{"formula": "GaMnB", "sg": "Cmcm, orthorhombic", "xc": "r2SCAN meta-GGA", "B0 [GPa]": 117}
{"formula": "YSb3Te6", "sg": "P21/m, monoclinic", "xc": "GLLB-SC", "calculated GLLB-SC direct–fundamental gap difference [eV]": 0.10}
{"formula": "Pb6CaSr", "sg": "P4/mmm, tetragonal", "xc": "r2SCAN meta-GGA", "mass density [g/cc]": 9.32, "formation energy with respect to competing phases [meV/atom]": 8, "E_coh [eV atom⁻¹]": 3.02, "density of states at the Fermi level [per eV per atom]": 0.28}
{"formula": "Cu2MgO2", "sg": "I41/amd", "xc": "r2SCAN meta-GGA", "atomic volume [Å³ per atom]": 11.5}
{"formula": "rocksalt SnTe", "sg": "Fm-3m, cubic", "xc": "r2SCAN+rVV10", "mass density [g/cc]": 6.41, "formation energy with respect to competing phases [meV/atom]": -42, "E_coh [eV atom⁻¹]": 3.24, "experiment": "density = 6.45 g/cm³ (cubic), cohesive energy = 2.94 eV per atom (heats of formation)"}
{"formula": "WSr2O5", "sg": "C2/m, monoclinic", "xc": "G₀W₀@r2SCAN (with r2SCAN's spin-orbit coupling added)", "calculated lowest direct energy gap at the G0W0 level including spin–orbit interaction [eV]": 4.66, "calculated minimum direct gap minus fundamental gap from G0W0 with spin-orbit coupling [eV]": 0.00}
{"formula": "Sn2Mg2AsP3", "sg": "C2, monoclinic", "xc": "r2SCAN meta-GGA", "magnetic moment per atom [μB per atom]": 0.00}
{"formula": "Ba4P2O", "sg": "Cmce, orthorhombic", "xc": "HSE06 hybrid DFT", "calculated smallest valence-to-conduction band separation at the same k-point [eV]": 1.63}
{"formula": "MgB4", "sg": "Pnma, orthorhombic", "xc": "r2SCAN meta-GGA", "atomic volume [Å³ per atom]": 8.9, "experiment": "volume = 9.04 Å³/atom (diffraction)"}
{"formula": "GaCo6Mn5", "sg": "Cmmm, orthorhombic", "xc": "r2SCAN meta-GGA", "modulus of elasticity in shear [GPa]": 121, "elastic modulus [GPa]": 303}
{"formula": "Sr2(O2)F2", "sg": "C2/m", "xc": "HSE06+D3", "E_form [eV atom⁻¹]": -3.11}
{"formula": "HgLiRbS2", "sg": "I-4m2, tetragonal", "case": "light: 450, lifetime: 1, gap: G0W0, bands: semilocal", "xc": "AMSET (on r2SCAN's bands)", "electron mobility in the cell [cm²/(V s)]": 52.8, "hole drift mobility in the PV cell [cm²/(V s)]": 6.6}